{"compound": "Co3AgCu4", "space_group": "#25", "method": "EAM (force field)", "shear modulus (Hill average) [GPa]": 38.93, "Young's modulus (Hill average) [GPa]": 105.8, "Poisson's ratio (Hill average)": 0.359, "longitudinal speed of sound in a polycrystal [km/s]": 4.439, "transverse speed of sound in a polycrystal [km/s]": 2.079, "elastic Debye temperature [K]": 300.9}
{"compound": "Fe5Co2Pt", "space_group": "#119", "method": "r2SCAN", "remark": "doubtful: the cells may differ in a second way, such as a distortion that only some of them made, so their differences needn't come from the stated change", "net moment [μB per atom]": 2.25}
{"compound": "2H-niobium diselenide", "space_group": "#194", "expt.": "band gap = 0 eV (a metal, no gap)", "method": "vdW-DF3-opt2", "calculated band gap [eV]": 0.00}
{"compound": "HfZr2Pd4As4", "space_group": "#6", "system": "uniaxially strained by +2.25% along [001], zero transverse strain", "method": "r2SCAN", "remark": "doubtful: the average over energy may be far from the value at the Fermi level itself, and can even change the other way", "density of states within about 0.4 eV of the Fermi level [states/eV per atom]": 0.210}
{"compound": "MgHg2ZnSe4", "space_group": "#40", "method": "r2SCAN", "remark": "doubtful: it includes the strain energy of another functional's geometry", "energy relative to the I-42m order [meV/atom]": 9.715}
{"compound": "Pd5Al", "space_group": "#65", "method": "EAM (force field)", "bulk modulus [GPa]": 162}
{"compound": "VNi", "space_group": "#221", "method": "LDA", "remark": "doubtful", "energy of formation [eV per atom]": 0.03}
{"compound": "La2MoO6", "space_group": "#121", "expt.": "band gap = 3.65 eV (powder, absorption edge from reflection spectrum)", "method": "PBEsol+SOC", "calculated band gap [eV]": 3.56}
{"compound": "Nb4TeS7", "space_group": "#156", "method": "GFN1-xTB (tight binding)", "remark": "doubtful: it relaxed to a cell whose proportions differ from the given one's by over 8%", "density of states within about 0.4 eV of the Fermi level [states/eV per atom]": 1.047}
{"compound": "MgCdHg2Se4", "space_group": "P-1", "method": "LC-ωPBE", "calculated smallest direct gap [eV]": 6.652}
{"compound": "Ga3B2As4Sb", "space_group": "Cm", "method": "PET-MAD-S 1.6 (machine-learned potential)", "shear modulus (Hill average) [GPa]": 59.13, "Young's modulus (Hill average) [GPa]": 142.1, "Poisson's ratio (Hill average)": 0.202, "Vickers hardness (empirical estimate) [GPa]": 8.928, "longitudinal speed of sound in a polycrystal [km/s]": 5.370, "transverse speed of sound in a polycrystal [km/s]": 3.282}
{"compound": "β-beryllia", "expt.": "BeO (hexagonal, P63mc): refractive index = 1.719 (293 K)", "method": "DD-RSH-CAM", "onset of strong absorption (10 per μm) [eV]": 11.87, "reflectance at 589 nm [%]": 4.864, "refractive index at 589 nm": 1.566, "extinction coefficient at 589 nm": 0.000, "refractive index at 193 nm": 1.626, "extinction coefficient at 193 nm": 0.000}
{"compound": "SeO2 (selenium(IV) oxide)", "space_group": "#19", "method": "MGGAC", "hole mass (harmonic mean over directions) [m_e]": 5.793}
{"compound": "LaTaSbO6", "space_group": "#149", "method": "CHGNet 0.3.0 (machine-learned potential)", "elastic constant C44 [GPa]": 25.61, "Poisson's ratio (Hill average)": 0.395, "longitudinal speed of sound in a polycrystal [km/s]": 4.819, "transverse speed of sound in a polycrystal [km/s]": 2.008, "elastic Debye temperature [K]": 273.9}
{"compound": "HfScRu", "space_group": "#47", "system": "uniaxially strained by +1.5% along [010]", "method": "PBEsol", "density of states within about 0.4 eV of the Fermi level [states/eV per atom]": 0.803, "energy relative to the unstrained cell [meV/atom]": 1.844, "uniaxial stress, positive in tension [GPa]": 2.212}
{"compound": "Mg2MnCl6", "space_group": "C2/m", "system": "spins ferromagnetic", "method": "r2SCAN+rVV10", "energy of formation [eV per atom]": -2.03}
{"compound": "ZrRuSi", "space_group": "Pnma", "system": "-2.4% uniaxial strain along [001]", "method": "r2SCAN", "lattice constant a [Å]": 6.571, "lattice constant b [Å]": 4.139, "lattice constant c [Å]": 7.087, "density [g/cm³]": 7.594, "mean distance to the nearest neighbour [Å]": 2.565, "shortest distance from Ru to its first shell of neighbours [Å]": 2.429}
{"compound": "AlGa2", "space_group": "#139", "system": "same cell size and shape as InGa2", "method": "HSE06", "calculated band gap [eV]": 0.00}
{"compound": "NaHf2N3", "space_group": "#164", "method": "PBEsol", "volume [Å³ per atom]": 12.5}
{"compound": "Mg2SiGeO6", "space_group": "#1", "method": "r2SCAN", "longest distance from Mg to its first shell of neighbours [Å]": 2.291}
{"compound": "RuCo4NiPt2", "space_group": "#166", "method": "PET-OMat-S (machine-learned potential)", "elastic constant C11 [GPa]": 288.3, "elastic constant C12 [GPa]": 163.7, "elastic constant C13 [GPa]": 101.9, "elastic constant C33 [GPa]": 352.3, "elastic constant C44 [GPa]": 3.74}
{"compound": "Na2TaNbO6", "space_group": "#146", "method": "r2SCAN", "volume [Å³ per atom]": 11.9}
{"compound": "Ti2W3Ni", "space_group": "#5", "system": "at 8 gigapascals", "method": "r2SCAN", "volume [Å³ per atom]": 14.9}
{"compound": "WRu5Si4", "space_group": "#123", "method": "HSE06", "volume [Å³ per atom]": 12.6}
{"compound": "Sc2Co2Al", "space_group": "#71", "method": "PET-OMat-S (machine-learned potential)", "lowest optical phonon at the zone centre (negative if imaginary) [cm⁻¹]": 150.4}
{"compound": "Co5Al3", "space_group": "#156", "method": "LDA", "volume [Å³ per atom]": 11.4}
{"compound": "Sr2Ir4CuSb3", "space_group": "#115", "method": "r2SCAN", "energy of formation [eV per atom]": -0.51}
{"compound": "NaDySSe", "space_group": "#160", "method": "r2SCAN", "volume [Å³ per atom]": 24.1}
{"compound": "Ag6NiO4", "space_group": "P63mc", "method": "r2SCAN", "net moment [μB per atom]": 0.00}
{"compound": "Pd6Mg2B", "space_group": "#225", "method": "mBEEF", "density of states within about 0.2 eV of the Fermi level [states/eV per atom]": 0.340}
{"compound": "CdSn4Se5", "space_group": "#139", "method": "PBEsol", "elastic constant C33 [GPa]": 134.9, "elastic constant C44 [GPa]": 14.04, "Poisson's ratio (Hill average)": 0.290, "longitudinal speed of sound in a polycrystal [km/s]": 3.762, "transverse speed of sound in a polycrystal [km/s]": 2.046, "elastic Debye temperature [K]": 230.6}
{"compound": "Zr2V2B3", "space_group": "#12", "method": "PET-OMAD-S (machine-learned potential)", "energy of formation [eV per atom]": -0.34}